DFT results

Sn3Pt2NiMg3 (I-4m2) (wavelength: 633, thickness: 10) was studied in r²SCAN, for the best-conducting or the mean polarisation (remark: above a zero of ε1 at 3.05 eV that is too damped to count), where its energy of the first plasmon for the polarisation of highest conductivity or averaged over polarisations equals 15.22 eV.

Cs2PdPb6 (P-62m) was studied in r²SCAN+rVV10, where its current spin polarisation (positive for majority spin) equals 0.0 %, its rms Fermi velocity equals 4.78 10⁵ m/s, its lowest intraband plasma frequency over all polarization directions equals 1.11 eV, its ρλ product equals 33.3 10⁻¹⁶ Ω m², its best-axis ρλ product equals 13.4 10⁻¹⁶ Ω m² and its ρ_0λ along the worst transport axis equals 128.1 10⁻¹⁶ Ω m².

Within r2SCAN, Ti3SnB4 (P-6m2) is found to have a formation energy of -0.92 eV/atom.

Within evGW0, hexagonal diyttrium dioxide sulfide (P-3m1) is found to have a calculated E_g of 4.86 eV. Measurements on it find a band gap of 4.6 eV.

CsMoO3(IO3) (cesium molybdenyl iodate) (Pna2_1) was studied in r2SCAN, where its formation energy equals -1.51 eV/atom.

Within r2SCAN, rock-salt ZnO (Fm-3m) is found to have a shear modulus μ of 75 GPa and an elastic modulus of 198 GPa. When ZnO (P63mc) is measured, the Young's modulus is 123.5 GPa (ceramic, pore-free). When ZnO (wurtzite, P63mc) is measured, the shear modulus is 44 GPa (ceramic).

GaCaSiN3 (Cc) (wavelength: 1064) was studied in crystal optics for second-harmonic generation (PBE's bands, shifted to HSE06's gap), where its double refraction for 1064 nm light equals 0.034 and its minimum phase-matchable second-harmonic wavelength λ_SH equals 668 nm.

Within r2SCAN, Mg(SCN)2 (magnesium dithiocyanate) (C2/m) is found to have a V/N of 18.4 Å³ per atom.

Li2Te (Fd-3m) was studied in r2SCAN, where its magnetization M equals 0.00 μB per atom.

Within r²SCAN+rVV10, averaged at 300 K, NbS2Cl2 (Cm) is found to have an avg. m_h* of 5.73 m0.

Within r2SCAN, Li4Se (I4_1/amd) is found to have a ρ_calc of 1.73 g/cm^3, an energy above the convex hull of competing phases of 117 meV atom⁻¹, a cohesive energy of 2.51 eV/atom and a DOS at the Fermi level of 0.14 per eV per atom.

Tl2Ba (P6_3/mmc) was studied in r2SCAN, where its line resistivity at 8 nm linewidth and 300 K (square cross-section, r2SCAN) equals 130.0 μΩ·cm.